DFT results

PBEsol+DMFT gives Sr2PtCoSi2 in No. 115 a largest long-lived d-shell local moment in the paramagnetic state of 0.224 Bohr magnetons, a largest instantaneous d-shell magnetic moment of 1.387 Bohr magnetons and a mass enhancement factor of 1.185.
PBEsol+DMFT gives RuInO4 in No. 14 (-1.5% biaxial strain parallel to (001)) a largest long-lived d-shell local moment in the paramagnetic state of 2.272 Bohr magnetons and a largest instantaneous d-shell magnetic moment of 2.615 Bohr magnetons.
PET-OMat-S (machine-learned potential) predicts that Sc4Pt3Zn in No. 123 (+0.8% biaxial strain parallel to (001)) has an energy difference ΔE with respect to the unstrained lattice of 1.219 meV/atom and an average in-plane stress (σxx + σyy)/2 (tensile > 0) of 1.362 GPa.
DFT (PBEsol) predicts that In6GaN7 in No. 146 (uniaxial strain ∥ [1-100]: -2.4%) has an energy difference ΔE with respect to the unstrained lattice of 4.373 meV/atom and a uniaxial stress (tension positive) of -3.843 GPa.
EAM (force field) predicts that Pd5Cu4 in No. 139 (biaxially strained by +2% in the (100) plane, cell otherwise fixed) has an energy difference ΔE with respect to the unstrained lattice of 11.59 meV/atom and an average in-plane stress (σxx + σyy)/2 (tensile > 0) of 6.553 GPa.
When NbC (Fm-3m) is measured, the volume is 11.16 Å³/atom (diffraction). DFT (PBEsol) gives rock salt NbC a volume per atom of 11.0 A^3/atom.
r2SCAN meta-GGA gives Fe2PtAlC in P4/mmm (on the lattice of Fe2NiAlC) (remark: doubtful) an orbital magnetic moment of the most magnetic element of 0.013 Bohr magnetons.
HSE06 hybrid DFT predicts that HfTi2Cr2N5 in R-3m (remark: not the ground state) has a DOS within ~0.2 eV of EF of 0.177 states/eV per atom and a maximum spin magnetic moment on a single atom of 2.521 Bohr magnetons.
r²SCAN+D4 gives Ba2Au6Tl5In in No. 6 an E_f of -0.39 eV per atom.
optB86b-vdW gives GeTeF6 in No. 148 a computed min. direct gap of 1.518 eV.
DFT (PBEsol) gives UCo6Ge6 in P6/mmm (+1.6% uniaxial strain along [11-20]) a spin polarisation of the electronic states near the Fermi level of 28.79 %, a maximum spin magnetic moment on a single atom of 1.556 Bohr magnetons, an energy difference ΔE with respect to the unstrained lattice of 2.619 meV/atom and a uniaxial stress (tension positive) of 3.842 GPa.
PBEsol+SOC predicts that RuIr6Ni in No. 123 has a DOS within ~0.2 eV of EF of 1.040 states/eV per atom.
r²SCANh gives MgAl2O4 spinel in No. 227 a computed min. direct gap of 7.110 eV.
PET-OMat-S (machine-learned potential) predicts that Ba2ZnPBi in No. 36 has an E_f of -0.78 eV per atom.
rev-vdW-DF2 predicts that VS2 in No. 205 has a VRH shear modulus G of 64.01 GPa, an E_VRH of 158.8 GPa, a maximum spin magnetic moment on a single atom of 2.376 Bohr magnetons, an E − E_1T of 264.6 meV/atom, a Poisson's ratio (Voigt–Reuss–Hill average) of 0.240 and a vL (polycrystal) of 6.991 km/s.
DFT (PBEsol) predicts that Mn3AlB4 in Pmmm (+2% biaxial strain in the (001) plane) has a d_max from B to its first coordination shell of 1.740 Å and a relative change in the (001) interplanar spacing of -1.238 %.